HSE06 run on SbSO (space group I4/mmm), -1% uniaxial strain along [110] (remark: doubtful) finished: calculated smallest direct gap = 1.218 eV
HSE06 run on tetragonal AgCaO₄Sb (space group I4̄) finished: mean electron mass = 0.50 m_e
optB88-vdW run on W2V4C5Si (space group P3m1) finished: density of states within about 0.4 eV of the Fermi level = 0.649 states/eV per atom
GGA-PBEsol run on HfMoSi2C4 (space group P3m1), +1% biaxial strain in the (0001) plane finished: volume = 12.4 Å³/atom
PET-MAD-S 1.6 (machine-learned potential) run on rhombohedral ordered Mg₀.₄Cd₀.₂Hg₀.₄Te (space group R3m) finished: shear modulus (Hill average) = 11.79 GPa, Young's modulus (Hill average) = 32.02 GPa, elastic constant C11 = 54.50 GPa, elastic constant C12 = 32.00 GPa, elastic constant C13 = 25.24 GPa, elastic constant C33 = 62.62 GPa
SCAN run on orthorhombic sulfur(IV) oxide (space group Aea2) (remark: doubtful: it includes the strain energy of another functional's geometry) finished: energy of formation = -1.15 eV/atom
LDA run on hexagonal B₃Ir₂ (space group P6₃/mmc) finished: calculated band gap = 0.00 eV
optB88-vdW run on rhombohedral C₃SiSn (space group R3̄m) finished: density of states within about 0.2 eV of the Fermi level = 0.117 states/eV per atom
SevenNet-0 (machine-learned potential) run on ZnWO4 (space group P2/c), +1.2% uniaxial strain along [001] finished: energy relative to the unstrained cell = 0.833 meV/atom, uniaxial stress, positive in tension = 1.928 GPa
GGA-PBEsol run on cubic Cs₃FO₄Se (space group P4̄3m), on the lattice of Cs3TeO4F finished: calculated band gap = 3.85 eV
AM05 run on hexagonal zirconium(II) oxide finished: volume = 12.6 Å³/atom; vs measured: ZrO (Fm-3m): volume 12.33 Å³/atom (diffraction)
r²SCAN run on A-type yttrium(III) oxide (space group P3̄m1), +1.6% biaxial strain in the (0001) plane finished: energy relative to the unstrained cell = 6.188 meV/atom, mean in-plane stress, positive in tension = 4.477 GPa
r²SCAN run on tetragonal NbPd₄ (space group I4/m), -0.5% biaxial strain in the (001) plane finished: density of states within about 0.2 eV of the Fermi level = 0.716 states/eV per atom, energy relative to the unstrained cell = 0.471 meV/atom, mean in-plane stress, positive in tension = -0.960 GPa
PET-OMat-S (machine-learned potential) run on LiOsCl6 (space group P-1) finished: volume = 24.3 Å³/atom
GGA-PBEsol run on tetragonal AlCs₂H₅ (space group P4/mmm) finished: mean electron mass = 0.51 m_e
PET-OMat-S (machine-learned potential) run on tetragonal ordered In₀.₆Al₀.₄N (space group I4̄m2) finished: mean lattice thermal conductivity at 300 K = 51.77 W/(m K), lattice thermal conductivity across the c axis at 300 K = 64.19 W/(m K), mean lattice thermal conductivity at 300 K with a single isotope of each element = 52.08 W/(m K)